- lithium zirconium fluoride Li2ZrF6 in P-31m: HSE06 calculated band gap E_g 9.03 eV
- CuThNTe in P4/nmm: HSE06 calculated band gap E_g 1.82 eV
- InOCl in Pmmn: HSE06 calculated band gap E_g 4.00 eV
- Ba2ZnAsN in P21/m: r2SCAN calculated band gap E_g 0.91 eV
- lanthanum tin boride La3SnB in Pm-3m: r2SCAN+rVV10 calculated band gap E_g 0.00 eV
- zirconium nickel copper arsenide ZrNiCu2As2 in P-3m1: r2SCAN calculated band gap E_g 0.00 eV
- intermetallic Hf4Rh4Hg3 in I4mm: r2SCAN+rVV10 calculated band gap E_g 0.00 eV
- PbFCl-type PbIF: HSE06 calculated band gap E_g 2.63 eV
- scandium indium fluoride ScInF6 in P2/c: r2SCAN calculated band gap E_g 6.43 eV
- ScPSe in P4/nmm: r2SCAN+rVV10 calculated band gap E_g 0.00 eV
- KSiBO4 in I-4: r2SCAN calculated band gap E_g 5.97 eV
- Pb2(BF4)ClF2 in Cm: HSE06+D3 calculated band gap E_g 5.00 eV
- LiAgF6 in R-3: HSE06 calculated band gap E_g 3.36 eV
- KMgH2F in P4/mmm: r2SCAN+rVV10 calculated band gap E_g 3.80 eV
- CdGa2Se2S2 in P21: HSE06+D3 calculated band gap E_g 2.88 eV; vs experiment: CdGa2Se2S2 (phase not stated): band gap = 2.67 eV (300 K, direct, absorption)
- Cs2PdBr4F2 in I4/mmm: HSE06 calculated band gap E_g 1.21 eV
- LaPt3P in P4/nmm: r2SCAN calculated band gap E_g 0.00 eV; vs experiment: band gap = 0 eV (antiperovskite-based tetragonal, a metal, no gap)
- BPSe2S2 in C2: GW (G0W0 from r2SCAN) calculated band gap E_g 3.11 eV
- MgBeTe2 in I-42d: HSE06 calculated band gap E_g 2.87 eV
- NaAs4O6Cl in P6/mmm: optB86b-vdW calculated band gap E_g 3.40 eV
- Rb2CF6 in I-42m: HSE06 calculated band gap E_g 6.89 eV
- cesium zirconium chloride Cs2ZrCl6 in Fm-3m: HSE06 calculated band gap E_g 4.95 eV; vs experiment: Cs2ZrCl6 (Fm-3m): optical gap = 4.77 eV (nanostructure, UV-visible absorption onset)
- La4O4ICl3 in P4mm: HSE06 calculated band gap E_g 4.82 eV
- SrAs2O6 in P-31m: r2SCAN calculated band gap E_g 4.40 eV